Simulation summary

Within r²SCAN+U, CoAlO₃ (R-3) is found to have a highest phonon frequency ω_max of 804 1/cm, a highest LO phonon frequency at Γ of 804 1/cm, a phonon band center of 488 1/cm, a Debye temperature θD from the average phonon frequency of 936 K, a widest phononic band gap of 0 1/cm and a phonon zero-point energy EZP of 90.7 meV atom⁻¹.
tetragonal TmAgTe₂ was studied in r²SCAN+rVV10, where its highest phonon frequency ω_max equals 167 1/cm, its highest LO phonon frequency at Γ equals 167 1/cm, its phonon band center equals 94 1/cm, its Debye temperature θD from the average phonon frequency equals 181 K, its widest phononic band gap equals 0 1/cm and its phonon zero-point energy EZP equals 17.5 meV atom⁻¹.
Within r2SCAN, Zr₂Ge (P-62m) is found to have a highest phonon frequency ω_max of 300 1/cm, a phonon band center of 169 1/cm, a Debye temperature θD from the average phonon frequency of 323 K, a widest phononic band gap of 22 1/cm, a phonon zero-point energy EZP of 31.4 meV atom⁻¹ and a gravimetric heat capacity at constant volume (298 K) of 0.276 J/g·K.
Experiment gives ZnS (F-43m) a Debye temperature of 339 K (calorimetric, low-temperature heat capacity). Experiment gives ZnS (phase not stated) a zone-centre LO phonon of 351 cm⁻¹ (Raman scattering). Within r2SCAN, 4H-ZnS is found to have a highest phonon frequency ω_max of 343 1/cm, a highest LO phonon frequency at Γ of 343 1/cm, a phonon band center of 214 1/cm, a Debye temperature θD from the average phonon frequency of 410 K, a widest phononic band gap of 65 1/cm and a phonon zero-point energy EZP of 39.8 meV atom⁻¹.
TiFeRhGa (F-43m) was studied in r2SCAN (remark: may be too low, without LO-TO splitting), where its highest phonon frequency ω_max equals 325 1/cm.
Within r2SCAN, PbSb₂O₆ (P-31m) is found to have a highest phonon frequency ω_max of 674 1/cm, a highest LO phonon frequency at Γ of 674 1/cm, a phonon band center of 360 1/cm, a Debye temperature θD from the average phonon frequency of 691 K, a widest phononic band gap of 96 1/cm and a phonon zero-point energy EZP of 67.0 meV atom⁻¹.
Within r2SCAN, TbNi₂Ge₂ (I4/mmm) is found to have a highest phonon frequency ω_max of 263 1/cm, a phonon band center of 162 1/cm, a Debye temperature θD from the average phonon frequency of 311 K, a widest phononic band gap of 0 1/cm, a phonon zero-point energy EZP of 30.2 meV atom⁻¹ and a gravimetric heat capacity at constant volume (298 K) of 0.279 J/g·K.
As measured, PbI2 (CdI2 type, P-3m1) has a Debye temperature of 99.4 K (298 K, from elastic constants, Hill average from single-crystal constants, Brillouin scattering). Within r²SCAN+rVV10, 6R-PbI₂ (R-3m) is found to have a highest phonon frequency ω_max of 127 1/cm, a highest LO phonon frequency at Γ of 125 1/cm, a phonon band center of 65 1/cm, a Debye temperature θD from the average phonon frequency of 124 K, a widest phononic band gap of 8 1/cm and a phonon zero-point energy EZP of 12.0 meV atom⁻¹.
Within r2SCAN, ZrTiO4 (P2/c) is found to have a highest phonon frequency ω_max of 850 1/cm, a highest LO phonon frequency at Γ of 827 1/cm, a phonon band center of 393 1/cm, a Debye temperature θD from the average phonon frequency of 754 K, a widest phononic band gap of 0 1/cm and a phonon zero-point energy EZP of 73.1 meV atom⁻¹.
RbNbF₆ (R-3) was studied in r2SCAN, where its highest phonon frequency ω_max equals 690 1/cm, its highest LO phonon frequency at Γ equals 690 1/cm, its phonon band center equals 258 1/cm, its Debye temperature θD from the average phonon frequency equals 494 K, its widest phononic band gap equals 273 1/cm and its phonon zero-point energy EZP equals 47.9 meV atom⁻¹.
MoSbOF₉ (P2₁/c) was studied in r²SCAN+rVV10, where its highest phonon frequency ω_max equals 1097 1/cm, its highest LO phonon frequency at Γ equals 1097 1/cm, its phonon band center equals 327 1/cm, its Debye temperature θD from the average phonon frequency equals 627 K, its widest phononic band gap equals 306 1/cm and its phonon zero-point energy EZP equals 60.8 meV atom⁻¹.
Within r²SCAN+U, MnGaIrO₆ (C2/c) (remark: may be too low, without LO-TO splitting) is found to have a highest phonon frequency ω_max of 694 1/cm.